We ran PBE+D4 on beta-NaFeO2-type MgSiN2 (remark: doubtful: the cell isn't fully relaxed) and found that its volume is 10.7 Å³ per atom. When GeBiSbTe4 (C2/m) is calculated with DFT-PBEsol (remark: doubtful: the average over energy may be far from the value at the Fermi level itself, and can even change the other way), the DOS within ~0.4 eV of EF is 0.435 states/eV per atom. We ran DFT-PBEsol on orthorhombic Nb3HfSi4 (Pmmn, no. 59) and found that its a-axis length is 3.591 Å, its unit-cell parameter b is 7.520 Å, its unit cell dimension c is 9.438 Å, its density ρ is 7.421 g/cm3 and its mean nearest-neighbour distance is 2.597 Å. When rhombohedral Cu3Co2 (R-3m, no. 166) is calculated with SevenNet-l3i5 (machine-learned potential), the volume is 11.5 Å³ per atom. We ran rev-vdW-DF2 on TiTaWN3 (Pm) (at 3 GPa) and found that its DOS within ~0.4 eV of EF is 0.201 states/eV per atom. When trigonal Ga4TeSeS2 (P3m1, no. 156) (-3% (0001) biaxial strain) is calculated with DFT (LDA) (remark: doubtful: the gap is so narrow that the bands may be crossed or inverted), the computed Eg is 0.02 eV. We ran DFT-PBE on Cd3SeTe2 (P3m1) (-0.5% uniaxial strain along [1-100]) (remark: doubtful: the gap is so narrow that the bands may be inverted) and found that its mh* (harmonic average over directions) is 0.096 m₀. When orthorhombic Co3Mo3Ta2 (Amm2, no. 38) is calculated with DFT-PBE, the volume is 14.6 Å³ per atom. We ran SevenNet-0 (machine-learned potential) on hexagonal Na2SeO (P-6m2, no. 187) and found that its lowest Γ-point phonon frequency excluding acoustic modes (imaginary reported as negative) is 42.92 cm^-1. We ran DFT (LDA) on defect chalcopyrite Ga2HgTe4 and found that its formation energy is -0.24 eV atom⁻¹. We ran DFT (LDA) on Ti3NbSi2Ge2 (Pmmm) and found that its formation energy is -0.51 eV atom⁻¹. As measured, YAl2 (Fd-3m) has a density of 3.933 g/cm³ (X-ray density) and a = 7.857 Å. When YAl2 (Fd-3m) is calculated with DFT-r2SCAN, the density ρ is 3.917 g/cm3, the mean nearest-neighbour distance is 2.937 Å, the a-axis length is 7.854 Å and the Y-site bond length averaged over the 16 nearest neighbours is 3.292 Å. When orthorhombic Cr2CaSrO5 (Pmmm, no. 47) is calculated with DFT-PBEsol (remark: not the ground state), the density ρ is 4.872 g/cm3, the mean nearest-neighbour distance is 2.032 Å, the a-axis length is 3.691 Å, the unit-cell parameter b is 5.364 Å, the unit cell dimension c is 5.365 Å and the average distance from the Cr site to the atoms in its nearest-neighbour shell is 1.887 Å. When monoclinic C7Si5 (C2, no. 5) is calculated with DFT-r2SCAN, the lowest Γ-point phonon frequency excluding acoustic modes (imaginary reported as negative) is 291.2 cm^-1. We ran DFT-PBEsol on SrHfO3 (Pm-3m) (on the lattice of SrMoO3) and found that its mean nearest-neighbour distance is 2.137 Å and its Hf-site bond length averaged over the 6 nearest neighbours is 1.974 Å. We ran DFT (LDA) on Pd2SbHg (Fm-3m) and found that its B0 is 149 GPa. We ran DFT-PBEsol on rhombohedral Sn2BiLiO6 (R3, no. 146) (pressure: 6 GPa) and found that its computed Eg is 2.17 eV. When hexagonal Ni2In (P63/mmc) is calculated with AM05 (remark: doubtful), the DOS within ~0.2 eV of EF is 0.626 states/eV per atom. We ran DFT-PBE on trigonal AlGaP2 (P3m1, no. 156) (under uniaxial strain of -1.6% in the [0001] direction) and found that its conduction-band effective mass is 0.16 m₀. When monoclinic Sn3GeO8 (P2, no. 3) is calculated with DFT-PBEsol, the a-axis length is 4.650 Å, the unit-cell parameter b is 5.653 Å, the unit cell dimension c is 5.140 Å, the density ρ is 6.845 g/cm3, the mean nearest-neighbour distance is 1.964 Å and the β angle of the conventional unit cell is 91.31 deg. When monoclinic AlGa3P3As (Cm, no. 8) is calculated with GW (G₀W₀@PBE) (remark: doubtful: the k-points may have missed a band edge, or a crossing of bands), the computed Eg is 2.10 eV. When trigonal Zn8S7Se (P3m1, no. 156) (pressure: 5 GPa) is calculated with DFT-PBEsol, the mh* (harmonic average over directions) is 0.426 m₀. When tetragonal Ti2ZrPb3O9 (P4mm, no. 99) is calculated with DFT-PBEsol, the formation energy is -2.42 eV atom⁻¹. We ran DFT-PBE on B1 ScN (shear strain of +2.25% between the [001] and [110] directions) and found that its lowest Γ-point phonon frequency excluding acoustic modes (imaginary reported as negative) is 278.9 cm^-1.